Simulation summary

crystal	symmetry	case	theory	remark	calculated E_g^dir [eV]	measured
tetragonal BiCsF4	P4/mmm	-	DD-PBE0	-	7.944	-
Ga7PSb6	I-4m2	on the lattice of Al7PSb6	M06-2X	doubtful	2.951	-
monoclinic Ga2Na2OSe3	C2	-	HSE06	-	2.976	-
cubic distrontium silicide	-	-	HSE06	-	0.785	-
rhombohedral MoRb3O3F3	R3	-	PBEsol	-	4.025	-
tetragonal Ga2Se2Te	I41md	+4.5% biaxial strain in the (100) plane	B1WC	-	2.116	-
tetragonal strontium orthogermanate	I4/mmm	-	PBEsol+D3(BJ)	-	3.291	-
Cs2TlCl3	Immm	-	HSE06	-	5.127	-
MoSnO4	P213	+3% biaxial strain in the (001) plane, other dimensions held	HSE06	-	4.044	-
monoclinic Zn2Pb2SeSTe2	Pm	on the lattice of Pb2Sn2SeSTe2	N12	doubtful: a control may not isolate what it is meant to, or may not be quite as described	0.559	-
monoclinic Tl3Ca3SeS2Cl3	Cm	-	DD-r2SCANH	-	4.261	-
1T-SnSe2	P-3m1	+1.5% shear strain between [11-20] and [1-100]	rVV10	doubtful: the gap is so narrow that the bands may be crossed or inverted	0.322	unstrained SnSe2 (P-3m1): smallest direct gap 1.62 eV (optical measurement)
trigonal GeScSbSe	P3m1	-	B3PW91	-	1.905	-
orthorhombic cesium lead tribromide	-	+1.6% uniaxial strain along [001], other dimensions held	HISS	-	4.181	-
orthorhombic GeSi3	Cmcm	-	r2SCAN0	-	1.954	-
monoclinic Sn3CdZnO8	Cm	+0.5% uniaxial strain along [010]	r²SCAN	-	1.901	-